Computed values

PbMgP₂ (space group I4̄2d, tetragonal); DFT (PBEsol); volume 26.2 Å³/atom
La2ZnGe (space group Fm-3m); mBEEF; volume 25.9 Å³/atom
AgPO3 (space group C2/m); r2SCAN+D4; volume 10.8 Å³/atom [lab value: AgPO3 (P21/c): volume = 13.24 Å³/atom (293 K, diffraction)]
Al₂CuAg (space group Cmme, orthorhombic); DFT (PBEsol); volume 14.7 Å³/atom
MoMg₃P₄ (space group Pmn2₁, orthorhombic), +0.5% [100] uniaxial strain; DFT (PBEsol); volume 23.4 Å³/atom
KIF2 (space group P63/mmc); PET-MAD-S 1.6 (machine-learned potential); volume 26.1 Å³/atom
SnGe (space group C2/m, monoclinic); PET-OMat-S (machine-learned potential); volume 29.9 Å³/atom
PtSnHfSe₆ (space group R3, rhombohedral), -2.4% isotropic strain within the (0001) plane; vdW-DF3-opt2; volume 24.0 Å³/atom
AuPdPtLa (space group Pmmm, orthorhombic); DFT-LDA; volume 18.5 Å³/atom
BaAuZn3 (space group I4mm); r2SCAN meta-GGA; volume 22.2 Å³/atom
Pd₂Ba₂SiGe₅ (space group Amm2, orthorhombic); optB88-vdW; volume 22.8 Å³/atom
Sc3In2GaN6 (space group P-3m1); PET-OMAD-S (machine-learned potential); volume 11.3 Å³/atom
SnMg₃O (space group Pm3̄m, cubic); HSE06 hybrid DFT; volume 16.4 Å³/atom
AlZnScO₄ (space group Imma, orthorhombic); BEEF-vdW; volume 11.1 Å³/atom
silver metaborate (AgBO₂) (space group I4̄2d, tetragonal); DFT (PBEsol); volume 9.1 Å³/atom
Ga₂AgRh₃ (space group P4/mmm, tetragonal); DFT (PBEsol); volume 14.0 Å³/atom